Simulation summary

hexagonal Sn2Cu3Sb in P6_3/mmc, #194
functional: r2SCAN+rVV10
net transport spin polarization along the majority-spin direction: 0.00 %
root-mean-square band velocity at E_F: 10.09 10⁵ m/s
ħω_p (minimum over directions): 6.67 eV
resistivity × mean free path (ρλ): 9.4 10⁻¹⁶ Ω m²
resistivity–mean free path product along the most favorable axis: 8.6 10⁻¹⁶ Ω m²
ρλ figure of merit along the least favorable axis: 11.3 10⁻¹⁶ Ω m²

tetragonal ZnCdMg2S4 in I-42m, #121, carriers: holes, per-atom: 0.1
functional: r²SCAN
superconducting critical temperature T_c at a hole concentration of 0.1 per atom in r2SCAN: 0.0 K
anisotropic T_c at a doping of 0.1 holes per atom (r2SCAN): 0.0 K
r2SCAN λ_ep at a hole doping of 0.1 h⁺/atom: 0.32
logarithmic average phonon frequency ω_log at 0.1 holes per atom in r2SCAN: 10.9 meV

epsilon-cobalt monosilicide
functional: r²SCAN
remark: only rough, in a semimetal
principal plasma energy ratio ħω_p,mid/ħω_p,max: 1

rhombohedral Zr2HfC2 in R-3m, #166
functional: r²SCAN
magnetization M: 0.00 μ_B/atom

monoclinic In4S3 in C2/m, #12
functional: r²SCAN
mean atomic volume: 27.9 Å³/atom

triclinic Zr5YBaCs11As12 in P1, #1
functional: r²SCAN
mean atomic volume: 40.2 Å³/atom

orthorhombic copper(I) ferrite in Pna2_1, #33
functional: r2SCAN+U with independent particles and r2SCAN+U's gap, where absorption reaches 1 per μm
remark: 0.30 eV above the gap
optical absorption edge taken at α = 1 μm⁻¹: 1.47 eV

BaHf(BO3)2 in R-3
functional: r²SCAN
mean atomic volume: 13.0 Å³/atom
measured: BaHf(BO3)2 (R3c): volume 13.00 Å³/atom (295 K, diffraction)

cubic Au3Rb4Br in Im-3m, #229, gap: G0W0, wavelength: 589, thickness: 500
functional: r2SCAN with spin-orbit coupling, by independent particles and with the shift to G0W0's gap
polarization anisotropy of the absorption onset with spin-orbit coupling: 0.00 eV
absorption coefficient at 589 nm with SOC: 0 per μm
solar cell efficiency limit η_max at 500 nm absorber thickness including spin-orbit interaction: 6.8 %
high-frequency dielectric constant in the independent-particle approximation with spin-orbit coupling: 4.41
Abbe number with SOC: 8.8

BaTe2O6 in Cmcm, gap: G0W0
functional: the Bethe-Salpeter equation (on r2SCAN's bands)
lowest singlet exciton binding energy from the Bethe–Salpeter equation: 0.512 eV
energy of the first bright exciton relative to the lowest singlet exciton: 6 meV
energy difference ΔE between the first non-dark singlet state and the lowest singlet state: 6 meV
first bright exciton's total oscillator strength: 0.72 per nm³
polarization-maximized oscillator strength of the lowest bright excitonic transition: 2.1 per nm³
singlet–triplet energy gap ΔE_ST: 121.0 meV

cubic Mo4Na3O12 in Im-3, #204
functional: r²SCAN
polarised reflectance contrast ΔR at 633 nm: 0 points
⟨ε_2^inter⟩ (λ = 800–2500 nm): 0.5
⟨σ_abs⟩/V over the 700–1350 nm band for a small sphere in H₂O: 45.1 μm² per μm³
⟨σ_abs⟩/V over the 400–700 nm band for a small sphere in H₂O: 4.3 μm² per μm³

orthorhombic ordered Mg0.5Cd0.5Sb2 in F222, #22, temperature: 900, bands: hse06, carriers: electrons, doping: 19
functional: strained cells' stresses (r2SCAN+rVV10)
AMSET input longitudinal modulus: 56 GPa

orthorhombic PdCuO2 in Pmmm, #47
functional: r²SCAN
maximum local magnetic moment: 0.51 μ_B
μ_0M: 0.00 T
magnitude of the spin polarisation P at the Fermi energy: 0.00 %
energy gain of the FM state over the most stable alternative spin configuration: -32 meV per magnetic atom

triclinic Sn15Al3NaK2 in P1, #1
functional: r2SCAN+rVV10
mass per unit volume: 4.83 g/cc
energy above the lowest-energy combination of other phases: 40 meV atom⁻¹
cohesion energy: 3.25 eV/atom

tetragonal Al2MgSiP4 in P-42m, #111
functional: r²SCAN
magnetization M: 0.00 μ_B/atom

rhombohedral IrRhS3 in R-3, #148, temperature: 300, grain: 20
functional: r2SCAN+rVV10
r2SCAN BTE lattice thermal conductivity along c at room temperature: 24.67 W m-1 K-1

orthorhombic Sc3S4 in Cmmm, #65
functional: PBEsol
phonon-limited resistivity along the most conductive direction at room temperature: 20.72 μΩ-cm
ratio of the largest to the smallest principal resistivity: 1.06
phonon contribution to the electrical resistivity at 77 K (Ziman formula): 1.94 μΩ-cm
relative temperature coefficient of the electron-phonon resistivity, d(ln ρ)/dT, at room temperature: 0.398 % per K
electron mean free time in the Drude model at room temperature: 15.8 fs
Drude plasma frequency ω_p from PBEsol: 3.82 eV

cubic Ga2PdLi in Fm-3m, #225
functional: r²SCAN
mass per unit volume: 7.37 g/cc
energy above the lowest-energy combination of other phases: 8 meV atom⁻¹
cohesion energy: 3.36 eV/atom
electronic density of states at the Fermi level N(E_F): 0.20 per eV per atom

tetragonal AlGaMgO4 in P4_122, #91, (001) surface plane
functional: r²SCAN
surface energy: 1.51 J m-2

Li2GeSe3 in Amm2
functional: r²SCAN
bulk modulus: 33 GPa

β-copper(II) niobate
functional: r2SCAN+U
bulk modulus: 142 GPa

hexagonal InHf2P in P6_3/mmc, #194, spin-orbit: if heavy
functional: Ziman's formula (on r2SCAN's electron-phonon coupling, with PBEsol's spin-orbit correction)
phonon-limited TCR at room temperature (r2SCAN, including any SOC correction): 0.351 % per K

triclinic iron tetranitride in P-1, #2
functional: phonons alone in r2SCAN, at 300 K
r2SCAN electron mean free path at room temperature: 14.1 nm

Sc2ReRu in Fm-3m
functional: r²SCAN
calculated band gap E_g: 0.00 eV